First-principles data

compound & symmetry & system & method & result & observed \\
\hline
C49 ZrSi$_{2}$ & - & ε$_{biax}$ = +1.2% in the (001) plane & PBE & length of lattice vector a 3.750 Å; lattice parameter b 14.98 Å; cell length c 3.654 Å; D$_{calc}$ 4.771 g/cm^3; mean nearest-neighbour distance 2.591 Å; smallest first-neighbour distance of zirconium 2.735 Å & ZrSi2 (Cmcm): a = 3.72, b = 14.76, c = 3.67 Å (diffraction, on the paper's own axes); unstrained ZrSi2 (orthorhombic, Cmcm): density = 4880 kg/m³ \\
NaV$_{4}$Fe$_{3}$O$_{12}$ & R-3 & - & PBE+U & length of lattice vector a 10.50 Å; cell length c 6.532 Å & - \\
ordered WS$_{1.5}$Se$_{0.5}$ & P3m1 & - & PBE+D3(BJ) & length of lattice vector a 3.184 Å; cell length c 12.29 Å; D$_{calc}$ 8.352 g/cm^3; mean nearest-neighbour distance 2.430 Å; smallest first-neighbour distance of sulfur 2.406 Å; maximum distance from S to its first-shell neighbors 2.414 Å & - \\
Pt7NiGe3Si5 & Pm & +2.4% biaxial strain in the (001) plane & PBEsol & length of lattice vector a 5.698 Å; lattice parameter b 3.689 Å; cell length c 11.70 Å; D$_{calc}$ 12.04 g/cm^3; mean nearest-neighbour distance 2.421 Å; smallest first-neighbour distance of platinum 2.402 Å & - \\
ScGe$_{2}$SbTe$_{5}$ & P3m1 & ε$_{biax}$ = -1.2% in the (0001) plane & rev-vdW-DF2 & length of lattice vector a 4.164 Å; cell length c 17.23 Å; D$_{calc}$ 6.099 g/cm^3; mean nearest-neighbour distance 2.919 Å; smallest first-neighbour distance of germanium 2.893 Å; maximum distance from Ge to its first-shell neighbors 3.082 Å & - \\
ScCu$_{3}$S$_{3}$ & R-3 & - & PBEsol & length of lattice vector a 6.474 Å; cell length c 18.18 Å; D$_{calc}$ 5.010 g/cm^3; mean nearest-neighbour distance 2.314 Å & - \\
Na$_{2}$Co$_{5}$Ge$_{4}$O$_{14}$ & P-1 & - & PBE+U & length of lattice vector a 5.774 Å; lattice parameter b 7.869 Å; cell length c 8.394 Å & - \\
Ba$_{3}$Ti$_{2}$SnO$_{9}$ & Cmmm & [100] axis strained uniaxially by -2.4% & r²SCAN & length of lattice vector a 5.571 Å; lattice parameter b 17.20 Å; cell length c 4.079 Å; D$_{calc}$ 6.547 g/cm^3; mean nearest-neighbour distance 2.146 Å; smallest first-neighbour distance of barium 2.786 Å & - \\